crystal & symmetry & system & theory & remark & result & experiment \\
\hline
monoclinic Al5As2GaPSb3 & Pm, No. 6 & - & r²SCAN+D3(BJ) & doubtful: it includes the strain energy of another functional's geometry & formation energy per atom -0.37 eV per atom & - \\
rhombohedral AsS3Tl3 & R3m, No. 160 & point defect Te_As, 1 in 4 & revPBE & doubtful: it includes the strain energy of another functional's geometry & energy of substitution 1.48 eV & - \\
monoclinic MoSe4Ta & Cm, No. 8 & - & PBE+D3(BJ) & - & lattice parameter a 12.55 Å; b 3.358 Å; c-axis lattice parameter 5.830 Å; ρ 8.107 g cm⁻³; avg. NN distance rNN 2.552 Å; lattice parameter β (conventional cell) 98.89 deg & - \\
ω-Zr & P6/mmm & - & LDA & - & DOS near EF (about ±0.2 eV) 0.993 states/eV per atom & - \\
cubic ordered IrIn1.25Ga0.75 & P-43m, No. 215 & - & TPSS & - & DOS near EF (about ±0.4 eV) 0.441 states/eV per atom & - \\
willemite-II N4Si3 & - & point defect Li_i^{0}, 28-atom cell, from the pure elements & PBEsol & - & formation energy E_f 4.13 eV & - \\
monoclinic ordered In0.6Al0.2Ga0.2P0.6As0.4 & Cm, No. 8 & - & PBE & - & harmonic mean of the directional hole effective masses 0.112 m0; formation energy referenced to the Cm phases of In3Ga2P3As2 and In3Al2P3As2 -3.096 meV/atom & - \\
Rb3AuGe4 & Pmmn & - & PBEsol & - & atomic volume 32.2 Å³/atom & volume = 32.68 Å³/atom (diffraction) \\
hexagonal Co3Ir & P63/mmc, No. 194 & - & r²SCAN+rVV10 & - & theoretical electronic band gap 0.00 eV & - \\
half-Heusler NbRuSb(110) slab & - & 4.4 Å film & r2SCAN & - & avg. NN distance rNN 2.448 Å; slab thickness between the outermost nuclei 2.676 Å; shortest interatomic distance d_min 2.327 Å & - \\
TaMoS2Se2 & P3m1 & Te substituting for Se (next to 3 Mo), 1 in 8 & PBE+D3(BJ) & - & lattice parameter a 3.302 Å; c-axis lattice parameter 12.43 Å; average bond length at the dopant site (3 nearest neighbors) 2.705 Å; volume change per atom 1.416 % & - \\
rhombohedral GeS & R3m, No. 160 & point defect Sb_Ge, 6.25% Sb & PBEsol & - & lattice parameter a 3.759 Å; c-axis lattice parameter 9.575 Å; average bond length at the dopant site (6 nearest neighbors) 2.754 Å; volume change per atom 1.684 % & - \\
monoclinic O6Sn5Zn & Pm, No. 6 & - & SevenNet-l3i5+D3(BJ) (machine-learned potential) & - & lowest Γ-point phonon frequency excluding acoustic modes (imaginary reported as negative) 46.86 cm⁻¹ & - \\
trigonal Bi2Cu3 & P-3m1, No. 164 & 2D sheet, 3 layers & PBEsol+D3 & doubtful & DOS near EF (about ±0.2 eV) 0.409 states/eV per atom & - \\
hexagonal Na3Sb & P63/mmc, No. 194 & - & r2SCAN & - & theoretical electronic band gap 1.02 eV & band gap = 1.1 eV (hexagonal, n-type photocathode) \\
rhombohedral CdPbSTe & R3m, No. 160 & point defect Bi_Pb, 1 in 7 & PBEsol & doubtful & energy of substitution 0.43 eV & - \\
tetragonal AsFe2(100) slab & P4/nmm, No. 129 & 7.3 Å film & PBE & - & work function φ 4.54 eV & - \\
cubic CsF6InRbSc & F-43m, No. 216 & - & PBE & doubtful: the cell and its end members may not have kept one structure & formation energy referenced to the Fm-3m phases of Cs2ScInF6 and Rb2ScInF6 1.231 meV/atom & - \\
InZrCN & P4/mmm & - & PBE & - & DOS near EF (about ±0.2 eV) 0.208 states/eV per atom; ⟨vF⟩ 7.311 10⁵ m/s & - \\
AlN & Fm-3m & (110) surface, 7.2 Å film & PBE+D3(BJ) & - & VBM depth below vacuum 4.49 eV & AlN (P63mc): ionisation energy = 9.5 eV (air-exposed epitaxial film, unchanged after sputter and anneal, synchrotron ARUPS) \\
In2Al2BAs5 & P1 & neutral In vacancy (site 2 of 2), 30-atom cell & rSCAN & - & theoretical largest Eg near the Fermi energy 0.402 eV; theoretical gap between the highest occupied and lowest unoccupied levels 0.000 eV & - \\
B3 MgO & - & - & PBE & - & bulk modulus 114 GPa & MgO (Fm-3m): bulk modulus = 164 GPa \\
Ca2Mg4AsN3 & P1 & - & r2SCAN & - & lattice parameter a 3.690 Å; b 6.565 Å; c-axis lattice parameter 7.404 Å & - \\
trigonal LaLuO3 & P3m1, No. 156 & point defect Hf_Lu (site 2 of 3), 16.7% Hf & PBEsol & - & lattice parameter a 3.737 Å; c-axis lattice parameter 17.48 Å; average bond length at the dopant site (4 nearest neighbors) 2.148 Å; volume change per atom -1.108 % & - \\
In5GaAs4N2 & P1 & - & LDA & - & formation energy per atom -0.22 eV per atom & - \\
Sb3GaSe3STe2 & Cm & - & vdW-DF-C09 & - & formation energy per atom -0.30 eV per atom & - \\
monoclinic LaO8Ta2Y & Cm, No. 8 & - & PBEsol & - & formation energy per atom -3.24 eV per atom & - \\
monoclinic ordered Hf0.25Zr0.5Ti0.25O2 & Pm, No. 6 & - & PBE & - & lattice parameter a 5.298 Å; b 3.553 Å; c-axis lattice parameter 7.163 Å & - \\
monoclinic ordered Ga0.5AlIn0.5O3 & Pm, No. 6 & - & PBEsol & - & formation energy per atom -2.41 eV per atom & - \\
hexagonal H2Pd2Th(11-20) slab & P6/mmm, No. 191 & 9.2 Å film & PBEsol & - & surface formation energy 1.26 J/m2 & - \\
cubic Th(110) slab & Fm-3m, No. 225 & 10.5 Å film & r²SCAN+SOC & - & work function φ 3.04 eV & Th (Fm-3m): work function = 3.46 eV \\
Al4Ga2S3Se3 & - & 2D sheet & PBE & - & avg. NN distance rNN 2.391 Å; z_max − z_min of the atomic positions 4.775 Å; lattice parameter a 6.404 Å; mean bond length at the Al site for 4-fold coordination 2.427 Å; mean bond length at the Ga site for 4-fold coordination 2.481 Å & - \\